Calculated properties

* YNi2Si2 (space group I4/mmm), (100) surface, 7.9 Å film: DFT-LDA calculated band gap 0.00 eV
* HfSnS$_{2}$Se$_{2}$ (space group Pm, monoclinic), 2D form, 1 layer: HSE06 hybrid DFT calculated band gap 0.18 eV
* Si$_{5}$C(100) slab (space group I$\bar{4}$m2, tetragonal), 7.1 Å film, hydrogen-capped: r2SCAN+rVV10 calculated band gap 0.34 eV
* ordered GaTe$_{0.5}$Se$_{0.5}$ (space group P3m1, trigonal), 2D form, 2 layers: HSE06@PBE calculated band gap 1.63 eV [lab value: GaTe0.5Se0.5 (alloy, monoclinic, C2/m): band gap 1.8 eV (nanostructure, photoluminescence)]
* AgInI4 (space group P2/m): DFT (PBE) calculated band gap 0.51 eV
* H$_{2}$CdO$_{2}$ (space group P$\bar{3}$m1, trigonal), 2D form, 4 layers: r2SCAN meta-GGA calculated band gap 2.41 eV [lab value: H2CdO2 (P-3m1): band gap 4.45 eV (nanostructure, 40 nm, optical absorption)]
* potassium hafnium chloride (K$_{2}$HfCl$_{6}$) (space group Fm$\bar{3}$m, cubic): DFT (PBE) calculated band gap 4.15 eV
* ZrOS (space group P213): HSE06 hybrid DFT calculated band gap 3.56 eV